First-principles data

At the HSE06 level, AgGdTe₂ (#156) shows a calculated least direct gap of 1.85 eV.

According to HSE06, Sr₂CuSbBr₂ (#160) has a calculated least direct gap of 2.07 eV.

According to HSE06, SrBrCl (#62) has a calculated least direct gap of 5.88 eV.

According to HSE06, CsAcSe₂ (#166) has a calculated least direct gap of 3.39 eV.

At the HSE06 level, RhSbTe (#198) shows a calculated least direct gap of 1.00 eV.

At the HSE06 level, cubic SrF₂ (#225) shows a calculated least direct gap of 9.12 eV.

According to HSE06, VSeS₃ (#2) has a calculated least direct gap of 2.19 eV.

According to HSE06, BeThO₃ (#4) has a calculated least direct gap of 6.08 eV.

Measurements on TeO2 (alpha-TeO2 (paratellurite), P41212) find a smallest direct gap of 3.79 eV (powder, diffuse reflectance spectroscopy). At the HSE06 level, TeO₂ (#14) shows a calculated least direct gap of 3.49 eV.

At the HSE06 level, AcAs (#225) shows a calculated least direct gap of 0.70 eV.

At the HSE06 level, NbCl₅ (#12) shows a calculated least direct gap of 3.32 eV.

According to HSE06, Mg₂ZnAsP (#10) has a calculated least direct gap of 1.49 eV.

At the r²SCAN level, AgCd(NO₂)₃ (#146) shows a calculated least direct gap of 3.02 eV.

At the r2SCAN+rVV10 level, Ba2NH (P-3m1) shows a calculated least direct gap of 1.78 eV.

At the HSE06 level, In₃SBr₇ (#156) shows a calculated least direct gap of 3.31 eV.

At the HSE06 level, TlNdSe₂ (#166) (remark: 4f levels left out) shows a calculated least direct gap of 2.45 eV.